Compound; Space group; System; Theory; Remark; Result; experimental value
In4S5Se; C2; neutral selenium-on-sulfur antisite defect (Se_S) (site 1 of 3), 40-atom supercell; DFT (LDA); doubtful: the k-points may have missed a band edge, or a crossing of bands; "calculated widest gap near the Fermi level 0.258 eV; calculated gap between filled and empty levels 0.258 eV"; -
BiSb3Te6; Cm; Cd substituting for Sb (site 3 of 3), 1 in 9; r2SCAN+rVV10; -; "calculated widest gap near the Fermi level 0.477 eV; calculated gap between filled and empty levels 0.000 eV"; undoped BiSb3Te6 (alloy, R-3m): band gap 0.17 eV (FTIR absorption edge)
HfZr2S6; P-3m1; Bi substituting for Hf, 1 in 4; rev-vdW-DF2; -; "calculated widest gap near the Fermi level 0.706 eV; calculated gap between filled and empty levels 0.000 eV"; -
Al8Se7S; Cm; -; DFT (LDA); -; "calculated widest gap near the Fermi level 1.093 eV; calculated gap between filled and empty levels 1.093 eV"; -
antifluorite potassium sulfide; -; selenium dopant on a sulfur site (Se_S), 1 of 8 replaced; HSE06@PBE; -; "calculated widest gap near the Fermi level 3.172 eV; calculated gap between filled and empty levels 3.172 eV"; -
wurtzite aluminum nitride; -; neutral aluminum vacancy defect (Vac_Al), 48-atom supercell; HSE06@PBE; -; "calculated widest gap near the Fermi level 3.306 eV; calculated gap between filled and empty levels 1.345 eV; net spin moment of the cell 3 μB; largest spin moment on one atom 0.223 μB"; undoped AlN (2H, P63mc): band gap 6.2 eV (300 K)
BiSbTe3; C2/m; neutral bismuth vacancy defect (Vac_Bi), 30-atom supercell; PBE+D3(BJ); -; "calculated widest gap near the Fermi level 0.271 eV; calculated gap between filled and empty levels 0.000 eV"; -
Al5P4As; R3m; sulfur dopant on a phosphorus site (S_P) (site 1 of 4), 1 of 12 replaced; DFT-r2SCAN; -; "calculated widest gap near the Fermi level 1.629 eV; calculated gap between filled and empty levels 0.000 eV"; -
Al7InP6As2; C2; -; DFT-r2SCAN; -; "calculated widest gap near the Fermi level 1.908 eV; calculated gap between filled and empty levels 1.908 eV"; -
In3Ga4P5As2; Cm; neutral arsenic-on-gallium antisite defect (As_Ga) (site 2 of 4), 28-atom supercell; HSE06@PBE; -; "calculated widest gap near the Fermi level 0.520 eV; calculated gap between filled and empty levels 0.520 eV"; -
β-germanium nitride; P6_3/m; neutral nitrogen vacancy defect (Vac_N) (site 1 of 2), 42-atom supercell; HSEsol; -; "calculated widest gap near the Fermi level 2.060 eV; calculated gap between filled and empty levels 0.000 eV; net spin moment of the cell 1 μB; largest spin moment on one atom 0.053 μB"; -
GeHf3O8; C2; -; DFT-HSE06; -; "calculated widest gap near the Fermi level 6.024 eV; calculated gap between filled and empty levels 6.024 eV"; -